K$_{2}$SeSnTe (P2$_{1}$/m), under uniaxial strain of +2.25% in the [010] direction | hybrid DFT (HSE06) | calculated band gap E$_{g}$: 1.22 eV
BaCuS$_{2}$TeY (Cmcm), using the BaLaCuS$_{2}$Te cell parameters | DFT (PBEsol) | effective mass of electrons: 0.66 m0
La$_{3}$Pd$_{2}$ (I4/mmm) | DFT (PBEsol) | formation energy per atom: -0.54 eV per atom
Ca$_{2}$IrRhZn$_{4}$ (Amm2) | hybrid DFT (HSE06) | calculated band gap E$_{g}$: 0.00 eV
CrS (P63/mmc), +1.2% biaxial strain in the (0001) plane | DFT (r2SCAN) | volume per atom: 15.6 Å³ per atom; vs observed: unstrained CrS (P63/mmc): volume 14.81 Å³/atom (diffraction)
ordered Fe$_{3}$Ga$_{0.5}$In$_{0.5}$ (P4/mmm) | DFT (PBEsol) | average DOS within approximately ±0.2 eV of the Fermi level: 0.463 states/eV per atom | spin polarization around the Fermi energy: -32.34 % | Hill shear modulus: 69.86 GPa | modulus of elasticity (Hill average): 185.8 GPa | elastic modulus C$_{11}$: 225.8 GPa | elastic modulus C$_{12}$: 158.2 GPa
CaRb$_{2}$SnTe$_{4}$ (I$\bar{4}$2m) | DFT (LDA) (remark: doubtful: it includes the strain energy of another functional's geometry) | formation energy per atom: -0.90 eV per atom
L12 Ni$_{3}$Pt (Pm$\bar{3}$m), +1.2% [110]/[001] shear strain | DFT (r2SCAN) | reflectivity R(λ = 589 nm): 69.33 % | index of refraction at 589 nm: 2.508 | Im(ñ) at 589 nm: 4.517 | index of refraction at 193 nm: 1.332 | Im(ñ) at 193 nm: 1.659
güggenite (Cu$_{2}$MgO$_{3}$), under uniaxial strain of +1% in the [100] direction | DFT (PBEsol) | strain energy: 0.729 meV/atom | uniaxial stress σ (positive in tension): 2.635 GPa
Bi2Te3O10 (C2/c) | DFT (r2SCAN) | minimum distance from Bi to its nearest neighbors: 2.212 Å | maximum first-shell bond length around bismuth: 2.596 Å
Pd$_{6}$Ta$_{7}$ (R$\bar{3}$m) | EAM (force field) | volume per atom: 17.4 Å³ per atom
Fe$_{13}$Ge$_{3}$ (Pm$\bar{3}$m), under uniaxial strain of -3% in the [111] direction | hybrid DFT (HSE06) | magnetic moment per atom: 2.31 μB per atom